| Crystal | Space group | System | Method | Remark | Result | measured |
|---|---|---|---|---|---|---|
| CrNbCN | P4/mmm | - | DFT (PBE) | not the ground state | density of electronic states g(E) within roughly 0.2 eV on either side of the Fermi level 0.375 states/eV per atom; average Fermi velocity 5.193 10⁵ m/s; spin polarization near EF 5.63 %; maximum local spin moment 2.217 μ_B; orientationally averaged unscreened plasma frequency 5.552 eV; Drude ħω_p (ab-plane component) 5.560 eV | - |
| Ti₄C₃ | R-3m | (10-10) plane strained biaxially by +3%, remaining dimensions unchanged | GFN1-xTB (tight binding) | doubtful: it relaxed to a cell whose proportions differ from the given one's by over 8% | E(ε) − E(0) 26.17 meV/atom; ⟨σ∥⟩ (tension positive) 9.489 GPa | - |
| NbWSSe₃ | P3m1 | - | GFN1-xTB (tight binding) | - | density of electronic states g(E) within roughly 0.2 eV on either side of the Fermi level 0.783 states/eV per atom | - |
| MgZnO₂ | P-6m2 | (10-10)-plane biaxial strain: -2.25% | r²SCAN+D3(BJ) | - | atomic volume 10.8 Å³ per atom | - |
| GeSb2Se4 | - | sheet, -1% uniaxial strain in its plane, at right angles to a shortest lattice vector | DFT-LDA | doubtful | ionisation energy 4.86 eV | - |
| Ga₅AlN₆ | P3m1 | (0001)-plane biaxial strain: -0.5% | DFT (PBEsol) | - | atomic volume 11.1 Å³ per atom | - |
| Ag₂MnSnS₄ | I-42m | (001)-plane biaxial strain: -1% | DFT (PBEsol) | - | maximum local spin moment 4.073 μ_B; E(ε) − E(0) 0.752 meV/atom; ⟨σ∥⟩ (tension positive) -0.499 GPa | - |
| Cs₄Au₆S₅ | P31m | +1% uniaxial strain parallel to [0001] | DFT (PBE) | - | calculated lowest direct bandgap 2.310 eV | - |
| TiZrO₄ | R-3m | under 5 GPa | DFT-LDA | - | electron effective mass 1.55 mₑ | - |
| KCd₄P₃ | R-3m | (0001)-plane biaxial strain: -3% | PBEsol+D3(BJ) | - | atomic volume 21.8 Å³ per atom | unstrained KCd4P3 (R-3m): volume 24.20 Å³/atom (200 K, diffraction) |
| La₂PdZn | P4/mmm | - | SCAN | doubtful: it includes the strain energy of another functional's geometry | ΔEf -0.58 eV/atom | - |
| BiAlPAs | Cc | - | DFT (PBEsol) | - | average nearest-neighbor distance at the 4-coordinate Bi site 2.813 angstrom | - |
| TaCo₂Al | P4/mmm | - | DFT (PBEsol) | - | transverse sound velocity vt of the polycrystalline aggregate 2.499 km s⁻¹; Debye temperature from elastic constants 357.7 K | - |
| KScHf₂O₆ | Amm2 | under 15 GPa | r2SCAN meta-GGA | - | atomic volume 12.5 Å³ per atom | - |
| PtPdNi2Si4 | Pm | -2% biaxial strain in the (001) plane | DFT (PBEsol) | - | calculated Eg 0.00 eV | - |
| Pb₃SnTi₂O₉ | P4/mmm | - | r2SCAN meta-GGA | doubtful: it includes the strain energy of another functional's geometry | ΔEf -2.23 eV/atom | - |